[PBEsol] CaBi2 (space group Cmcm): shear modulus of elasticity = 22 GPa, Young's modulus of elasticity = 56 GPa
[phonons at Γ and the response to a field (r2SCAN+rVV10)] K2PdSe2 (space group Immm): static permittivity entered in the AMSET transport calculation = 9.0, effective polar phonon energy = 20 meV
[r2SCAN] Tc8Co (space group I4/mmm): cell volume per atom = 13.9 Å3/atom
[r2SCAN] DyTiSbO6 (space group P312): volumetric mass density = 6.33 g/cm³, energy relative to the most stable decomposition products = 25 meV per atom
[r2SCANh] Ge3TeSe2 (space group P3m1): net spin moment = 0.00 μ_B/atom
[r2SCAN] CrTiTaO6 (space group P42nm): shear modulus of elasticity = 110 GPa, Young's modulus of elasticity = 285 GPa
[r2SCAN] K3NdSb2O6 (space group P-3) (remark: 4f moments left out): net spin moment = 0.00 μ_B/atom
[r2SCAN+rVV10] Al8SiO14 (space group Pmc21), (110) facet: VBM depth below vacuum = 6.51 eV
[strained cells' stresses (r2SCAN+rVV10)] Sc2SeS2 (space group Immm): AMSET input longitudinal modulus = 114 GPa
[r2SCAN+rVV10] Pd5InSe2 (space group I4/mmm), (001) surface: work function = 5.15 eV
[r2SCAN] Dy4CoCu3 (space group Pmm2): volumetric mass density = 9.04 g/cm³, energy relative to the most stable decomposition products = 22 meV per atom, density of states at the Fermi level = 0.59 per eV per atom
[r2SCAN] La3Si (space group Pnma): volumetric mass density = 5.61 g/cm³, energy relative to the most stable decomposition products = 1 meV per atom, cohesive energy = 4.56 eV atom⁻¹, density of states at the Fermi level = 0.62 per eV per atom
[r2SCAN] FeZn2 (space group I4/mmm): maximum local moment m_max = 2.80 μB, saturation magnetisation μ_0M_s = 0.77 T, absolute value of the spin polarization at E_F = 33 %, lowest energy among non-FM spin configurations, referenced to FM = 22 meV per magnetic atom
[r2SCAN with independent particles and HSE06's gap, at long wavelengths] In2SeS (space group P3m1): IPA birefringence Δn(0) in the static limit = 0.146, independent-particle refractive index in the long-wavelength limit = 2.65
[phonons at Γ and the response to a field (r2SCAN)] ScGaO3 (space group P63cm): static permittivity entered in the AMSET transport calculation = 14.8, effective polar phonon energy = 78 meV
[r2SCAN+rVV10] Ga4S (space group I4/m), (100) facet (remark: perhaps lowered by a distortion): surface energy = 0.09 J/m^2
[G0W0 with spin-orbit coupling] Al2GeTe (space group I-42d): theoretical bandgap energy = 1.74 eV
[r2SCAN] HfMoGe (space group Pnma): net spin moment = 0.00 μ_B/atom
[PBEsol, with the gap widened to HSE06's] GaAlS3 (space group Cc): electronic dielectric constant with a scissor shift to the HSE06 band gap = 4.7, ε_static (E_g widened to the HSE06 value) = 9.1
[anisotropic Eliashberg theory in r2SCAN] ZrIn (space group P4/mmm): anisotropic Eliashberg T_c (r2SCAN, with any spin-orbit correction) = 0.2 K
[Meep, on r2SCAN] alpha-titanium: wire-grid polarizer extinction ratio at 365 nm = 32.7 dB, optical transmission through the wire-grid polarizer (WGP) at 365 nm = 67 %
[r2SCAN, Reuss's bound at 300 K] CaCu2O4 (space group I41/a): r2SCAN Reuss-averaged bulk modulus at 300 K = 119.2 GPa
[r2SCAN] Ga7Te10 (space group R32): electron DOS mass = 3.25 mₑ, hole DOS mass = 6.06 mₑ, closest approach in energy of the next band to the lowest conduction band in the vicinity of the CBM = 0.00 eV, minimum directional electron effective mass = 0.93 mₑ, electron effective mass in the heaviest direction = 1.68 mₑ, magnitude of the exchange splitting of the conduction band edge = 0.00 eV
[r2SCAN] Mg3SnO (space group Pm-3m), (110) facet: surface energy = 0.83 J/m^2
[r2SCAN] Mn2Fe5Al (space group R-3m), (12-38) facet: surface energy = 2.10 J/m^2
[Boltzmann equation in r2SCAN] CdZn2O3 (space group Cmc21), temperature: 300, grain: 20: BTE-calculated mean phonon thermal conductivity κ_ph at 300 K using the r²SCAN functional = 11.56 W/m·K, smallest principal value of the lattice thermal conductivity tensor at 300 K from the Boltzmann transport equation with r²SCAN = 10.29 W/m·K, ratio of maximum to minimum directional lattice thermal conductivity at 300 K from the Boltzmann transport equation with the r2SCAN functional = 1.32, mean fractional phonon linewidth at T = 300 K from r²SCAN Boltzmann transport calculations = 1.20 %, fraction of the phonon thermal conductivity carried by interband tunneling at 300 K (r2SCAN BTE) = 2.00 %, r2SCAN orientationally averaged lattice thermal conductivity κ_lat for 20 nm grains at 300 K = 3.94 W/m·K
[r2SCAN+rVV10] cubic lead titanate: formation energy = -2.58 eV atom⁻¹; vs experiment: PbTiO3 (P4mm): formation enthalpy = -1195 kJ/mol (298 K)
[Meep, on r2SCAN with the gap of HSE06] Ca2Sn3O8 (space group C2/m): wire-grid polarizer extinction ratio at 248 nm = 1.6 dB, optical transmission through the wire-grid polarizer (WGP) at 248 nm = 93 %
[r2SCAN+rVV10] LiBS3 (space group P21/c): shear modulus of elasticity = 15 GPa, Young's modulus of elasticity = 38 GPa
[r2SCAN] Sc3Zr2N4 (space group C2/m): volumetric mass density = 5.27 g/cm³, energy relative to the most stable decomposition products = 64 meV per atom, cohesive energy = 6.59 eV atom⁻¹, density of states at the Fermi level = 0.29 per eV per atom
[r2SCAN, with independent particles] anti-ThCr2Si2-type Er2BiO2: imaginary part of the film's refractive index at 365 nm = 0.69, refractive index n of the film at 365 nm = 2.85
[r2SCAN+D4] Sb2AsS2 (space group C2/m): cell volume per atom = 24.7 Å3/atom; vs experiment: volume = 24.04 Å³/atom (diffraction)